NiCaGe₂O₆ (space group C2/c); r2SCAN+U; maximum local magnetic moment: 1.72 Bohr magnetons; volume magnetization μ0M: 0.00 T; energy advantage of parallel spin alignment over the best alternative arrangement: -3 meV per magnetic atom [experiment: ordered moment = 2.09 μB (for Ni, 1.4 K, neutron powder diffraction)]
NaFeZr2F11 (space group C2/m); r2SCAN+U (remark: the magnetic order is undecided); maximum local magnetic moment: 3.48 Bohr magnetons; volume magnetization μ0M: 0.00 T; energy advantage of parallel spin alignment over the best alternative arrangement: 0.0 meV per magnetic atom
EuB₂O₃F₂ (space group Pnc2); r2SCAN+rVV10 (remark: the magnetic order is undecided); maximum local magnetic moment: 6.82 Bohr magnetons; volume magnetization μ0M: 1.07 T; energy advantage of parallel spin alignment over the best alternative arrangement: 0.0 meV per magnetic atom
Ir₆V₂B (space group Fm3̄m); r²SCAN; maximum local magnetic moment: 1.51 Bohr magnetons; volume magnetization μ0M: 0.22 T; Fermi-level spin polarization magnitude: 57 %; energy advantage of parallel spin alignment over the best alternative arrangement: 47 meV per magnetic atom
Ba2Mn3Sb2O2 (space group I4/mmm); r²SCAN; maximum local magnetic moment: 4.10 Bohr magnetons; volume magnetization μ0M: 0.00 T; Fermi-level spin polarization magnitude: 0.0 %; energy advantage of parallel spin alignment over the best alternative arrangement: -239 meV per magnetic atom [experiment: ordered moment = 3.62 μB (for Mn, the larger of the two Mn sites' moments, at 6 K, by neutron diffraction, on a single crystal)]
Gd3PdAg2Al3 (space group P-62m); r²SCAN; maximum local magnetic moment: 7.23 Bohr magnetons; volume magnetization μ0M: 1.44 T; Fermi-level spin polarization magnitude: 3 %; energy advantage of parallel spin alignment over the best alternative arrangement: 39 meV per magnetic atom
Mn₂Sr₂SbAs₃ (space group Imm2); r2SCAN+rVV10; maximum local magnetic moment: 3.93 Bohr magnetons; volume magnetization μ0M: 0.00 T; energy advantage of parallel spin alignment over the best alternative arrangement: -450 meV per magnetic atom
Cr₂MnSeS₃ (space group Cm); r²SCAN; maximum local magnetic moment: 4.29 Bohr magnetons; volume magnetization μ0M: 0.98 T; energy advantage of parallel spin alignment over the best alternative arrangement: 17 meV per magnetic atom [experiment: Cr2MnSeS3 (spinel, Fd-3m): saturation moment per atom = 0.42 μB (1.5 K, extrapolated to zero field, magnetization)]
CoBF₅ (space group C2/c); r2SCAN+U; maximum local magnetic moment: 2.58 Bohr magnetons; volume magnetization μ0M: 0.00 T; energy advantage of parallel spin alignment over the best alternative arrangement: -5 meV per magnetic atom
Bi₂GaCa₃Ba₃ (space group P6̄2m); r²SCAN; maximum local magnetic moment: 0.08 Bohr magnetons; volume magnetization μ0M: 0.03 T; Fermi-level spin polarization magnitude: 94 %; energy advantage of parallel spin alignment over the best alternative arrangement: 21 meV per magnetic atom
MnCoS₂ (space group R3m); r²SCAN; maximum local magnetic moment: 4.02 Bohr magnetons; volume magnetization μ0M: 0.00 T; energy advantage of parallel spin alignment over the best alternative arrangement: -235 meV per magnetic atom
SrFe2N3 (space group Cmc21); r²SCAN; maximum local magnetic moment: 2.64 Bohr magnetons; volume magnetization μ0M: 0.00 T; Fermi-level spin polarization magnitude: 0.0 %; energy advantage of parallel spin alignment over the best alternative arrangement: -356 meV per magnetic atom
CrCs₃F₅ (space group P4/mbm); r2SCAN+U (remark: the magnetic order is undecided); maximum local magnetic moment: 3.09 Bohr magnetons; volume magnetization μ0M: 0.24 T; energy advantage of parallel spin alignment over the best alternative arrangement: 0.0 meV per magnetic atom
CrCsO₂ (space group R3̄m); r2SCAN+U (remark: the magnetic order is undecided); maximum local magnetic moment: 2.58 Bohr magnetons; volume magnetization μ0M: 0.60 T; energy advantage of parallel spin alignment over the best alternative arrangement: 0.0 meV per magnetic atom
Na3Ti4F18 (space group R-3); r²SCAN (remark: the magnetic order is undecided); maximum local magnetic moment: 0.65 Bohr magnetons; volume magnetization μ0M: 0.03 T
CrV2O7 (space group C2); r²SCAN; maximum local magnetic moment: 1.62 Bohr magnetons; volume magnetization μ0M: 0.18 T; Fermi-level spin polarization magnitude: 100 %; energy advantage of parallel spin alignment over the best alternative arrangement: 10 meV per magnetic atom
Ru₂MgGd₃ (space group P4/mmm); r²SCAN; maximum local magnetic moment: 7.15 Bohr magnetons; volume magnetization μ0M: 1.82 T; Fermi-level spin polarization magnitude: 1 %; energy advantage of parallel spin alignment over the best alternative arrangement: 6 meV per magnetic atom
MnAg₂I₄ (space group I4̄2m); r2SCAN+U+rVV10; maximum local magnetic moment: 4.52 Bohr magnetons; volume magnetization μ0M: 0.00 T; energy advantage of parallel spin alignment over the best alternative arrangement: -1 meV per magnetic atom
CoAgCsF₅ (space group C2/c); r²SCAN; maximum local magnetic moment: 3.00 Bohr magnetons; volume magnetization μ0M: 0.00 T; energy advantage of parallel spin alignment over the best alternative arrangement: -46 meV per magnetic atom
CoNa₆O₄ (space group P6₃mc); r²SCAN; maximum local magnetic moment: 2.33 Bohr magnetons; volume magnetization μ0M: 0.00 T; energy advantage of parallel spin alignment over the best alternative arrangement: -2 meV per magnetic atom
Na3FeOCl4 (space group P21/m); r2SCAN+U; maximum local magnetic moment: 3.85 Bohr magnetons; volume magnetization μ0M: 0.00 T; energy advantage of parallel spin alignment over the best alternative arrangement: -106 meV per magnetic atom
Al₃AuCe (space group I4mm); r²SCAN (remark: the magnetic order is undecided); maximum local magnetic moment: 0.95 Bohr magnetons; volume magnetization μ0M: 0.00 T; Fermi-level spin polarization magnitude: 0.0 %; energy advantage of parallel spin alignment over the best alternative arrangement: -2 meV per magnetic atom [experiment: ordered moment = 1.05 μB (tetragonal BaNiSn3-type, for Ce, 0.3 K, neutron powder diffraction)]
europium(III) oxychloride (EuOCl) (space group Pmmn); GGA-PBE; maximum local magnetic moment: 6.01 Bohr magnetons; volume magnetization μ0M: 0.91 T; Fermi-level spin polarization magnitude: 100 %; energy advantage of parallel spin alignment over the best alternative arrangement: 0.0 meV per magnetic atom
Mn₃LaSi₂ (space group Imma); GGA-PBE; maximum local magnetic moment: 2.32 Bohr magnetons; volume magnetization μ0M: 0.74 T; Fermi-level spin polarization magnitude: 66 %; energy advantage of parallel spin alignment over the best alternative arrangement: 56 meV per magnetic atom
CoRbO₂ (space group I4̄2d); r2SCAN+U; maximum local magnetic moment: 2.73 Bohr magnetons; volume magnetization μ0M: 0.00 T
Ti₃RhTe₅ (space group R3m); r2SCAN+rVV10; maximum local magnetic moment: 0.87 Bohr magnetons; volume magnetization μ0M: 0.00 T; Fermi-level spin polarization magnitude: 0.0 %
TiFe₃Li₃O₈ (space group R3̄m); r2SCAN+U; maximum local magnetic moment: 4.01 Bohr magnetons; volume magnetization μ0M: 0.00 T; energy advantage of parallel spin alignment over the best alternative arrangement: -2 meV per magnetic atom
Ti4Fe5Co7 (space group P-43m); r²SCAN; maximum local magnetic moment: 3.11 Bohr magnetons; volume magnetization μ0M: 1.31 T; Fermi-level spin polarization magnitude: 60 %; energy advantage of parallel spin alignment over the best alternative arrangement: 904 meV per magnetic atom
CoMn4O4(PO4) (space group I-4m2); r²SCAN; maximum local magnetic moment: 3.97 Bohr magnetons; volume magnetization μ0M: 1.23 T; Fermi-level spin polarization magnitude: 99 %; energy advantage of parallel spin alignment over the best alternative arrangement: -184 meV per magnetic atom
PtCo₇ (space group P4/mmm); r²SCAN; maximum local magnetic moment: 2.09 Bohr magnetons; volume magnetization μ0M: 1.74 T; Fermi-level spin polarization magnitude: 60 %; energy advantage of parallel spin alignment over the best alternative arrangement: 71.1 meV per magnetic atom
TcMn₂CoO₆ (space group P2₁/c); r2SCAN+U; maximum local magnetic moment: 3.53 Bohr magnetons; volume magnetization μ0M: 0.88 T; Fermi-level spin polarization magnitude: 100 %; energy advantage of parallel spin alignment over the best alternative arrangement: -37 meV per magnetic atom
Fe₄N₃ (space group P4̄3m); r²SCAN; maximum local magnetic moment: 2.66 Bohr magnetons; volume magnetization μ0M: 0.00 T; Fermi-level spin polarization magnitude: 0.0 %; energy advantage of parallel spin alignment over the best alternative arrangement: -170 meV per magnetic atom